r2SCAN gives Br6Rb2Ta (Fm-3m) a volume of 33 Å³ per atom.
BLYP gives cubic KO3Ta a shear modulus (Hill average) of 119.7 GPa, a Young's modulus (Hill average) of 292.9 GPa, an elastic constant C11 of 392.0 GPa, an elastic constant C12 of 69.26 GPa and an elastic constant C44 of 97.83 GPa. Measurements on it find a shear modulus of 124 GPa, a Young's modulus of 316 GPa, a C11 of 393.6 GPa, a C12 of 103 GPa (cubic, single crystal, 298 K) and a C44 of 109 GPa (at room temperature).
PBEsol+DMFT gives Ni3PdSn3 (Cm) a largest lasting moment of a d shell in the paramagnet of 0.071 μB, a largest instantaneous moment of a d shell of 0.966 μB and a mass enhancement of the quasiparticles of 1.247.
r²SCAN+rVV10 predicts that LaSb (Pm-3m) (on the lattice of LaAs) has a density of states within about 0.2 eV of the Fermi level of 0.646 states/eV per atom and a mean Fermi velocity of 4.006 10⁵ m/s.
r2SCAN predicts that MgCd2S3 (P3m1) has a hole mass (harmonic mean over directions) of 0.474 m_e.
LDA gives Al2NiPt (P4/mmm) a density of states within about 0.2 eV of the Fermi level of 0.382 states/eV per atom, a mean Fermi velocity of 7.562 10⁵ m/s, a shear modulus (Hill average) of 58.69 GPa, a Young's modulus (Hill average) of 160.8 GPa and a Poisson's ratio (Hill average) of 0.370.
PBEsol predicts that Cd3P2O8 (P-1) has a volume of 13 Å³ per atom. When Cd3P2O8 (Cmce) is measured, the volume is 12.59 Å³/atom (diffraction).
SCAN gives Cl6Cs2Re (Fm-3m) a largest spin moment on one atom of 2.253 μB.
r2SCAN gives InLaTe3Zn (Cmcm) a formation energy of -1.0 eV per atom.
PBEsol predicts that TaAu2 (Immm) has a lowest optical phonon at the zone centre (negative if imaginary) of 87.10 cm⁻¹.
WC gives AuLi4 (I4/m) a density of states within about 0.2 eV of the Fermi level of 0.364 states/eV per atom.
vdW-DF3-opt1 predicts that Al4GaP5 (I-4) (remark: doubtful) has an electron effective mass of 0.33 electron masses.
PBEsol+DMFT gives Y3CoTe (P21/m) a largest lasting moment of a d shell in the paramagnet of 0.163 μB, a largest instantaneous moment of a d shell of 1.453 μB and a mass enhancement of the quasiparticles of 1.106.
HSE06 predicts that Ga9In3N2 (P-3m1) has a formation energy of 0.2 eV per atom.
LDA gives Au2S4W (I-42m) (remark: doubtful: it includes the strain energy of another functional's geometry) a formation energy of -0.3 eV per atom.
HSE06 predicts that Co8Ni (I4/mmm) has a density of states within about 0.2 eV of the Fermi level of 0.401 states/eV per atom, a spin polarisation near the Fermi level of -49.57 % and a largest spin moment on one atom of 2.030 μB.
SevenNet-0+D3(BJ) (machine-learned potential) predicts that Hg4MgS5 (P63mc) has a formation energy of -0.5 eV per atom.
PET-OMAD-S (machine-learned potential) gives Ge3SeTe2 (P-3m1) a volume of 24 Å³ per atom.
HSE06 predicts that Ge2Te7Ti2 (C2/m) has a calculated band gap of 0.0 eV.
PBEsol predicts that Mo2IrO6 (P-3m1) (remark: not the ground state) has a volume of 10 Å³ per atom.
HSE06 gives AuBi2K5 (R-3m) a formation energy of -0.5 eV per atom.
OFR2 gives Sb2Te3 (R-3m) (-0.75% biaxial strain in the (10-10) plane) a density of states within about 0.2 eV of the Fermi level of 0.299 states/eV per atom.
optB86b-vdW gives HfSi8Ta2Ti (P2) a formation energy of -0.5 eV per atom.
SevenNet-0 (machine-learned potential) gives Au8Ni3 (C2/m) (remark: without LO-TO splitting) a highest zone-center phonon of 143 cm⁻¹.